Calculated properties

r2SCAN meta-GGA gives cubic perovskite SrGeO3 an electrons per atom (filled shells, Ge 4s) of 0.6, a band centre from the valence band top (filled shells, Ge 4s) of -8.50 eV, an electrons per atom (filled shells, Ge 4p) of 1.0, a band centre from the valence band top (filled shells, Ge 4p) of -5.28 eV, an electrons per atom (filled shells, O 2p) of 5.2 and a band centre from the valence band top (filled shells, O 2p) of -2.43 eV.
r2SCAN meta-GGA predicts that Sc8Ge3Te4Se in R-3m has an interband ε2 (3 eV) of 10 and an interband ε2 (5 eV) of 7.7.
r2SCAN meta-GGA predicts that PtCu2Au5 in Pbam has a nearest neighbours (Cu–Au) of 2.77 Å and a nearest neighbours (Pt–Cu) of 2.78 Å.
r2SCAN meta-GGA predicts that hexagonal ScCo6As4 in P-6m2 has a mean Bader basin volume (Sc) of 10.6 Å³, a mean Bader basin volume (Co) of 11.2 Å³ and a mean Bader basin volume (As) of 16.1 Å³.
r2SCAN meta-GGA gives tetragonal YSnGe2 in P4/mmm an electrons per atom (filled shells, Y 4d) of 2.2, a band centre from the Fermi level (filled shells, Y 4d) of -3.31 eV, an electrons per atom (filled shells, Sn 5s) of 1.4, a band centre from the Fermi level (filled shells, Sn 5s) of -7.31 eV, an electrons per atom (filled shells, Sn 5p) of 2.4 and a band centre from the Fermi level (filled shells, Sn 5p) of -3.63 eV.
r2SCAN meta-GGA predicts that hexagonal Sc3Cu4Ge2 in P-62m (remark: metallic, and in good metals electrons carry most of the heat) has a bulk over shear modulus of 1.80, a longitudinal sound speed of 5.65 km/s, a transverse sound speed of 3.20 km/s, a mean sound speed of 3.56 km/s, a Debye temperature of 422 K and a minimum lattice thermal conductivity of 1.1 W/(m K).
r2SCAN meta-GGA predicts that monoclinic ZrTi5C3 in C2/m (remark: metallic, and in good metals electrons carry most of the heat) has an electronic thermal conductivity by Wiedemann Franz at 300 K of 18 W/(m K), a bulk over shear modulus of 1.75, a longitudinal sound speed of 8.17 km/s, a transverse sound speed of 4.65 km/s, a mean sound speed of 5.17 km/s, a Debye temperature of 641 K and a minimum lattice thermal conductivity of 1.7 W/(m K).
r2SCAN meta-GGA gives hexagonal BeO in P63/m a shear modulus of 106 GPa, a Young's modulus of 267 GPa, a Poisson ratio of 0.25, a density of 2.57 g/cm³, a hydrostatic bulk modulus of 180 GPa and a universal anisotropy index of 0.07. As measured, BeO (P63mc) has a Young's modulus of 400 GPa (ceramic, hot-pressed), a Poisson's ratio of 0.201 (isotropic average of measured elastic constants) and a bulk modulus of 240 GPa. As measured, BeO (alpha, hexagonal, P63mc) has a density of 3 g/cm³. As measured, BeO (wurtzite, P63mc) has a shear modulus of 167 GPa.
r2SCAN+rVV10 gives orthorhombic Ag2SbSe2S in Cmc21 a field gradient Vzz (Se) of 17.1 ×10²¹ V/m², a field gradient's asymmetry (Se) of 0.62, a field gradient Vzz (S) of 9.08 ×10²¹ V/m², a field gradient's asymmetry (S) of 0.44, a quadrupole coupling size (S) of 15.2 MHz and a highest NQR line (S) of 7.86 MHz.
r2SCAN+rVV10 gives AuTe2I in Pmma a colour CIELAB (L*) of 75, a colour CIELAB (a*) of 2, a colour CIELAB (b*) of 8 and a colour CIELAB (C*) of 9.
r2SCAN meta-GGA predicts that trigonal PbCrPaO6 in P312 has a mean Bader charge (Pb) of 2.14 e, a mean Bader charge (Cr) of 1.89 e, a mean Bader charge (Pa) of 3.04 e and a mean Bader charge (O) of -1.18 e.
r2SCAN meta-GGA predicts that trigonal CsTlRhF6 in P312 has an electrons per atom (filled shells, Rh 4d) of 6.8, a band centre from the valence band top (filled shells, Rh 4d) of -2.80 eV, an electrons per atom (filled shells, F 2p) of 5.6 and a band centre from the valence band top (filled shells, F 2p) of -3.90 eV.
r2SCAN meta-GGA gives orthorhombic La2B3C2 in Cmmm a states at the Fermi level per eV per atom of its element (La 5d) of 0.64, a states at the Fermi level per eV per atom of its element (La 4f) of 0.082, a states at the Fermi level per eV per atom of its element (B 2p) of 0.18 and a states at the Fermi level per eV per atom of its element (C 2p) of 0.16.
r2SCAN meta-GGA gives orthorhombic EuPdZn in Pnma a quadrupole coupling size (Pd) of 103 MHz, a highest NQR line (Pd) of 29.1 MHz, a field gradient Vzz (Zn) of 2.53 ×10²¹ V/m², a field gradient's asymmetry (Zn) of 0.37, a quadrupole coupling size (Zn) of 7.47 MHz and a highest NQR line (Zn) of 2.18 MHz.
r2SCAN meta-GGA predicts that Na2ZnV2O7 in P-421m has a quadrupole coupling size (Zn) of 6.50 MHz, a highest NQR line (Zn) of 1.95 MHz, a field gradient Vzz (V) of -2.81 ×10²¹ V/m², a field gradient's asymmetry (V) of 0.96, a quadrupole coupling size (V) of 3.54 MHz and a highest NQR line (V) of 0.683 MHz.
r2SCAN meta-GGA gives orthorhombic Pt3Zn5 in Cmmm a states at the Fermi level of 0.22 per eV per atom.